Calculated properties

1. Ni$_{2}$N (#136): DFT (PBEsol) R at 589 nm 58.98 %, real part of the complex refractive index at 589 nm 3.123, extinction coefficient k at 589 nm 3.668, real part of the complex refractive index at 193 nm 1.478, extinction coefficient k at 193 nm 1.116
2. Y$_{3}$AlO$_{6}$ (#146): MACE-MPA-0 (machine-learned potential) Voigt–Reuss–Hill shear modulus 68.28 GPa, isotropic Young's modulus in the Voigt–Reuss–Hill (VRH) scheme 177.9 GPa, C$_{11}$ 277.1 GPa, C$_{12}$ 136.6 GPa, C$_{13}$ 92.49 GPa, C$_{33}$ 194.4 GPa
3. Mo2SnS3Se3 (P3m1): rev-vdW-DF2 heat of formation -0.46 eV per atom
4. Au$_{3}$Bi (#59): r2SCAN meta-GGA volume per atom 21.0 Å³ per atom
5. Mo$_{2}$VSe$_{6}$ (#12): r²SCAN+rVV10 magnetization M 0.09 Bohr magnetons per atom
6. CdSr$_{2}$MnO$_{5}$ (#71): r2SCAN meta-GGA (remark: not the ground state) largest local spin magnetic moment μ$_{spin}$ 2.743 μB
7. thortveitite-type In2Ge2O7 (C2/m): DFT (PBEsol) volume per atom 13.0 Å³ per atom [experimental value: volume = 12.73 Å³/atom (300 K, diffraction)]
8. Sr$_{2}$CdH$_{6}$ (#164): DFT (PBEsol) heat of formation -0.34 eV per atom
9. Ba$_{6}$Ni$_{5}$O$_{15}$ (#155), (10-10) biaxial strain, ε$_{∥}$ = +2%, ε$_{⊥}$ = 0: HSE06 hybrid DFT largest local spin magnetic moment μ$_{spin}$ 1.706 μB
10. ordered Hf$_{0.5}$Zr$_{0.5}$ZnGa$_{2}$ (#139), (110)-plane biaxial strain: +1%: r2SCAN meta-GGA volume per atom 16.6 Å³ per atom
11. ScSbTe$_{3}$ (#36): GW (G0W0@HSE06) calculated direct gap E$_{g}$,dir 1.676 eV
12. CsTlCd$_{2}$Sb$_{2}$ (#164): MACE-MPA-0 (machine-learned potential) Voigt–Reuss–Hill shear modulus 8.87 GPa, isotropic Young's modulus in the Voigt–Reuss–Hill (VRH) scheme 23.13 GPa, C$_{11}$ 33.72 GPa, C$_{12}$ 14.89 GPa, C$_{13}$ 14.74 GPa, C$_{33}$ 23.37 GPa